Compound, Space group, System, Method, Remark, Result, measured
TaNaO3, R3c, -, DFT-PBE, -, ΔEf -2.65 eV atom⁻¹, "TaNaO3 (orthorhombic perovskite, Pnma): formation enthalpy = -1378 kJ/mol (powder, 298 K, oxide melt solution calorimetry with thermochemical cycle)"
SnCu4N4, P-43m, "point defect S_{N}, sublattice concentration 1/16", DFT-PBE, -, "unit-cell edge length a 4.849 Å; doped-site bond distance d_avg, averaged over the 5 nearest neighbours 2.374 Å; volume change per atom 2.558 %", -
GeGaSbTe4, R3m, "atomically thin sheet, 2 ML", rev-vdW-DF2, -, average nearest-neighbor distance ⟨dNN⟩ 2.914 Å; distance between the outermost atomic planes 23.79 Å; avg. interlayer spacing 13.29 Å, -
(11-20) wurtzite GaSb surface, -, 6.5 Å slab, DFT-PBEsol, -, ionisation energy 4.95 eV, GaSb (F-43m): ionisation energy = 4.91 eV
tsumoite (BiTe), -, "point defect Se_{Te} (site 2 of 3), 5.56% Se doping", DFT-HSE06, -, theoretical electronic gap between occupied and empty levels 0.094 eV, -
Sn2MgGeO4, Pm, "atomically thin sheet, 2 ML", PBEsol0, doubtful, EA 2.11 eV, -
(100) VZrSi2 surface, Pmn21, 7.3 Å slab, DFT (LDA), -, work function Φ 4.18 eV, -
stishovite (SiO2), P42/mnm, "(001) surface plane, 5.4 Å slab", HSE06@PBE, -, ionisation energy 9.27 eV, SiO2 (amorphous): ionisation energy = 9.4 eV
SnSi4Ge5, Cm, "neutral Ge vacancy (next to 4 Si), 30-atom cell", DFT-PBE, -, theoretical electronic gap between occupied and empty levels 0.000 eV, -
TaN, -, "(10-10)-cut slab, about 8 Å thick, with tungsten in place of the outermost tantalum", DFT-PBEsol, -, work function Φ 4.59 eV, -
(10-10) δ′-NbN surface, -, 10.3 Å slab, DFT-PBE, -, work function Φ 3.67 eV, NbN (phase not stated): work function = 3.92 eV
SiAl2, I4/mmm, -, DFT (LDA), -, average DOS within approximately ±0.4 eV of the Fermi level 0.390 states/eV per atom, -
(11-20) ordered Cd0.5Hg0.5Te surface, P3m1, 4.6 Å slab, optB86b-vdW, doubtful: it includes the strain energy of another functional's geometry, surface formation energy 0.26 J/m², -
ordered Ga0.5Al0.5N, P4/mmm, -, PBE0@PBE, -, theoretical band gap Eg 3.09 eV, -
VFeS2Te2, Cm, "atomically thin sheet, 2 ML", PBE+D3(BJ), -, average nearest-neighbor distance ⟨dNN⟩ 2.397 Å; distance between the outermost atomic planes 9.293 Å; avg. interlayer spacing 6.058 Å, -
ZrHfGe2O8, I-4m2, -, DFT (LDA), -, density ρ 6.579 g cm⁻³; average nearest-neighbor distance ⟨dNN⟩ 1.808 Å; unit-cell edge length a 6.634 Å; c 6.228 Å; average bond length from Ge to its 4 closest atoms 1.751 Å, -